1. Ba2ZrSnO6 (Fm-3m), at 4 GPa: DFT-HSE06 calculated direct gap E<sub>g</sub>,dir 6.290 eV [experiment: BaZr0.5Sn0.5O3 (alloy, Pm-3m) at ambient pressure: band gap = 4.2 eV (UV-vis diffuse reflectance at room temperature)]